PBEsol run on cubic perovskite yttrium orthoaluminate [Pm-3m] finished: atomic volume = 10.0 Å³ per atom [lab value: YAlO3 (P63/mmc): volume 12.34 Å³/atom (diffraction)]
r2SCAN run on Hf2ZrO6 [I4/mmm], at 4 GPa finished: atomic volume = 10.6 Å³ per atom
LDA run on Cs2Hg2Sb2SeS5 [Cm] finished: atomic volume = 28.0 Å³ per atom
PET-OMAD-S (machine-learned potential) run on W5MoN6 [P-6m2], external pressure of 10 GPa finished: atomic volume = 9.8 Å³ per atom
PBEsol run on CdMgAuSn [F-43m] finished: atomic volume = 20.6 Å³ per atom
PET-MAD-S 1.6 (machine-learned potential) run on TaO2F [P42/mmc] finished: atomic volume = 15.0 Å³ per atom
PET-MAD-S 1.6 (machine-learned potential) run on InLiO [P4/mmm], (110) biaxial strain, ε = -1.6% finished: atomic volume = 13.2 Å³ per atom
r2SCAN run on B3N2Sb [P3m1] finished: atomic volume = 10.3 Å³ per atom
SevenNet-0 (machine-learned potential) run on MgZn2O3 [Cmc2_1], -1% [010] uniaxial strain finished: atomic volume = 12.3 Å³ per atom
r2SCAN run on Lu2CuGa8 [P4/mmm] finished: atomic volume = 17.6 Å³ per atom
rev-vdW-DF2 run on CuSn3O4 [P4mm] finished: atomic volume = 16.7 Å³ per atom
PBEsol run on Sn3GeSi8 [Cm] finished: atomic volume = 23.4 Å³ per atom
r2SCAN run on Ag3SCl [R3] finished: atomic volume = 21.6 Å³ per atom
PBEsol run on Fe2GeS4 [Fd-3m], +0.8% biaxial strain in the (001) plane finished: atomic volume = 16.0 Å³ per atom
RPBE+D3 run on Cd3HgSe4 [P-43m] finished: atomic volume = 29.5 Å³ per atom
PET-OMat-S (machine-learned potential) run on SiGe11 [P3m1], -0.75% [11-20] uniaxial strain finished: atomic volume = 23.5 Å³ per atom